Simulation summary

Ca<sub>2</sub>Pd<sub>2</sub>Bi (Immm) by r2SCAN meta-GGA => volume 23.5 Å³/atom
LaPd<sub>4</sub>As<sub>2</sub> (P4<sub>2</sub>/mnm) by r2SCAN meta-GGA => volume 17.9 Å³/atom
ScRh<sub>2</sub>Sn<sub>2</sub> (P4/nmm) by r2SCAN meta-GGA => volume 20.0 Å³/atom
Sr2CdTeO6 (P21/c) by r2SCAN+rVV10 => volume 13.6 Å³/atom
monoclinic Bi<sub>2</sub>O<sub>3</sub> by HSE06+D3 => volume 15.9 Å³/atom; vs expt.: volume = 16.51 Å³/atom (diffraction)
La3MgAlS7 (P63) by r2SCAN meta-GGA => volume 23.2 Å³/atom
Sr2Al3Ge (Cm) by r2SCAN meta-GGA => volume 25.1 Å³/atom
Hg<sub>2</sub>Cd<sub>2</sub>ZnTe<sub>5</sub> (I-4m2) by r2SCANh => volume 33.8 Å³/atom
Ca<sub>6</sub>TiO<sub>8</sub> (Fm-3m) by PBE0 => volume 13.9 Å³/atom
Zn<sub>15</sub>Ge<sub>16</sub>BiP<sub>32</sub> (I-4) by r2SCAN meta-GGA => volume 20.3 Å³/atom
Y<sub>5</sub>Ge<sub>2</sub>O<sub>12</sub> (C2/m) by r2SCAN meta-GGA => volume 12.7 Å³/atom
beta-CaB<sub>4</sub>O<sub>7</sub> by r2SCAN meta-GGA => volume 8.1 Å³/atom
Sm<sub>2</sub>Pd<sub>4</sub>Ga<sub>3</sub> (Cmce) by r2SCAN meta-GGA => volume 18.2 Å³/atom
ZrSe2 (Fd-3m) by r2SCAN meta-GGA => volume 26.7 Å³/atom
Zr<sub>4</sub>CN<sub>3</sub> (C2/m) by r2SCAN meta-GGA => volume 12.3 Å³/atom
Sc<sub>5</sub>WRu<sub>6</sub> (Cmmm) by r2SCAN meta-GGA => volume 16.0 Å³/atom
Ba<sub>2</sub>InO<sub>3</sub>Br (P4/nmm) by r2SCAN meta-GGA => volume 20.3 Å³/atom
Zn<sub>5</sub>Se<sub>4</sub>S (I-4) by r2SCAN meta-GGA => volume 22.1 Å³/atom
La<sub>2</sub>MgO<sub>2</sub>Se<sub>2</sub> (P4<sub>2</sub>/nmc) by r2SCAN meta-GGA => volume 21.9 Å³/atom
LiSr<sub>12</sub>Cu<sub>11</sub>Sc<sub>12</sub>Se<sub>36</sub> (Imm2) by r2SCAN meta-GGA => volume 22.8 Å³/atom
K2Sr3Br8 (C2/m) by r2SCAN meta-GGA => volume 41.0 Å³/atom
Ag2InGaTe4 (I-4) by r2SCAN+rVV10 => volume 31.8 Å³/atom
In<sub>2</sub>Ta<sub>2</sub>NbS<sub>6</sub> (R32) by r2SCAN+rVV10 => volume 21.5 Å³/atom
Eu<sub>7</sub>GdEr<sub>8</sub>Te<sub>16</sub> (R-3m) by r2SCAN+rVV10 => volume 30.2 Å³/atom